{"formula": "NdBO3", "sg": "P-1", "xc": "PBE0", "mean atomic volume [Å³/atom]": 12, "experiment": "volume 12.10 Å³/atom (293 K, diffraction)"}
{"formula": "BaVO3", "sg": "No. 11", "xc": "r2SCAN+U", "formation energy per atom [eV per atom]": -2.9}
{"formula": "LiOH·H2O", "sg": "No. 40", "xc": "r2SCAN+rVV10", "mass density [g/cm^3]": 1.57, "E_coh [eV per atom]": 3.76, "experiment": "LiOH(H2O) (monoclinic, C2/m): density 1.51 g/cm³"}
{"formula": "NaBaCdAs2", "sg": "No. 47", "xc": "HSE", "mean atomic volume [Å³/atom]": 27}
{"formula": "Co2Ga2Se2S3", "sg": "No. 5", "xc": "r²SCAN", "formation energy per atom [eV per atom]": -0.6}
{"formula": "BiMnO2Br", "sg": "P4mm", "xc": "HSE", "redshift of the HSE06 gap Eg upon FM alignment of the moments [eV]": 0.54, "HSE06 band gap in the ferromagnetic state [eV]": 1.46}
{"formula": "MnCoP", "sg": "P4/nmm", "xc": "r2SCAN+rVV10", "net magnetization [Bohr magnetons per atom]": 1.1, "experiment": "MnCoP (Pnma): saturation moment per atom 1 μB (approximate)"}
{"formula": "rubidium copper trifluoride (RbCuF3)", "sg": "No. 55", "xc": "r²SCAN", "net magnetization [Bohr magnetons per atom]": 0.0}
{"formula": "elpasolite Cs2NaBiF6", "xc": "r²SCAN", "mean atomic volume [Å³/atom]": 19, "experiment": "volume 19.40 Å³/atom (diffraction)"}
{"formula": "Nb5Au7", "sg": "No. 156", "xc": "r²SCAN", "B0 [GPa]": 191}
{"formula": "H3P2OBr3", "sg": "No. 8", "xc": "r2SCAN+D3", "mass density [g/cm^3]": 2.85}
{"formula": "Fe2VS4", "sg": "Pc", "xc": "r2SCAN+rVV10", "calculated band gap Eg [eV]": 0.3}